DFT results

crystal	space group	system	theory	remark	result	measured
BaHfN2	P4/nmm, #129	-	HSE	-	calculated energy gap 2.24 eV	band gap 2.17 eV (polycrystal, optical absorption edge)
Fe2HfAl	Fm-3m, #225	-	r²SCAN	-	mass density 9.16 g cm⁻³; decomposition energy (negative if stable) 156 meV/atom; energy of cohesion 4.99 eV atom⁻¹; DOS(EF) 0.90 per eV per atom	-
K4(O2)3	C2	-	r²SCAN	-	formation enthalpy -1.04 eV atom⁻¹	K2O3 (phase not stated): formation enthalpy -523 kJ/mol (298.15 K)
Cs2MgBr2Cl2	I4/mmm, #139	-	r²SCAN+rVV10	-	magnetic moment per atom 0.00 Bohr magnetons per atom	-
CuP15	P-1, #2	-	r²SCAN	-	calculated energy gap 1.27 eV	-
KLa2AgTe4	P21/c, #14	-	r²SCAN+rVV10	-	V/N 35.9 A^3/atom	-
CsNb4O10	P-1, #2	-	r²SCAN	-	calculated energy gap 0.00 eV	-
MoPtSi	Pnma, #62	-	r²SCAN	-	V/N 14.4 A^3/atom	-
ordered TlMg12Te6.5Se6.5	R3, #146	-	HSEsol	-	calculated band gap with SOC 1.43 eV; mass density 3.94 g cm⁻³; decomposition energy (negative if stable) 68 meV/atom	-
ordered CaTe0.5S0.5	P63/mmc, #194	-	r²SCAN+rVV10	-	mass density 3.66 g cm⁻³; decomposition energy (negative if stable) 62 meV/atom; energy of cohesion 4.65 eV atom⁻¹	-
In31MoSe40S8	P1	-	r²SCAN+rVV10	-	mass density 5.87 g cm⁻³; decomposition energy (negative if stable) 78 meV/atom	-
Y3O	P6322	-	r²SCAN	-	formation enthalpy -1.52 eV atom⁻¹	-
LiCuZn4Al2O8	Pm, #6	(210) surface	r²SCAN	-	surface energy 1.01 J m-2	-
Ti5Re3OsPd	Pm, #6	-	r²SCAN	-	mass density 12.13 g cm⁻³; decomposition energy (negative if stable) 0 meV/atom; energy of cohesion 6.42 eV atom⁻¹; DOS(EF) 0.36 per eV per atom	-
RbSrRu3RhAs4	Pmm2, #25	-	r²SCAN	-	mass density 6.78 g cm⁻³; decomposition energy (negative if stable) 17 meV/atom; energy of cohesion 4.53 eV atom⁻¹; DOS(EF) 0.36 per eV per atom	-
HfTaCN	P63mc, #186	-	r²SCAN	-	shear modulus G 213 GPa; Young's modulus 517 GPa	-
CaCdTeO5	C2, #5	V_O^{×}, O-rich	r²SCAN	-	ΔEf 2.13 eV	-
Be3Nb2N4	P63/mmc, #194	(0001) surface	r²SCAN	-	surface energy 1.47 J m-2	-
V2WRe4Al	I4/mmm, #139	(116) surface	r²SCAN	-	surface energy 3.53 J m-2	-
TiB4O2N4	P3	-	HSE	-	calculated energy gap 1.86 eV	-
KNbTeO6	P312, #149	-	r²SCAN	-	V/N 15.9 A^3/atom	-
Re3RuC2	Pmn21, #31	-	r²SCAN	-	mass density 16.61 g cm⁻³; decomposition energy (negative if stable) 88 meV/atom; energy of cohesion 7.35 eV atom⁻¹; DOS(EF) 0.30 per eV per atom	-
Ho2ScHfB8	P6/mmm, #191	-	GGA-PBEsol	4f levels left out	calculated energy gap 0.00 eV	-
RbKNaTlF6	P21, #4	-	r²SCAN	-	V/N 17.7 A^3/atom	-
BaIr4Sb12	Im-3	-	r²SCAN	-	V/N 24.7 A^3/atom	-
AlZr2SiSe2	P-4m2, #115	-	r²SCAN	-	shear modulus G 76 GPa; Young's modulus 185 GPa	-
Hf5As2N4	R-3m	(0001) surface	r²SCAN	-	work function 5.19 eV	-
MgSe	P63/mmc, #194	-	r²SCAN	-	calculated energy gap 2.67 eV	MgSe (zinc blende, F-43m): band gap 4.05 eV (300 K)
ordered Hf0.5Zr0.5O2	Cmmm, #65	-	r²SCAN	-	decomposition energy (negative if stable) 52 meV/atom	-
Ba2Pd3PtTl2In2	Pm, #6	(101) surface	r²SCAN	-	surface energy 0.72 J m-2	-
BaBe3O4	P-62c, #190	-	r²SCAN	-	formation enthalpy -2.94 eV atom⁻¹	-
Sc2AlSiSe4	P-3m1, #164	-	HSE	-	calculated lowest direct bandgap 1.53 eV; mass density 3.67 g cm⁻³	-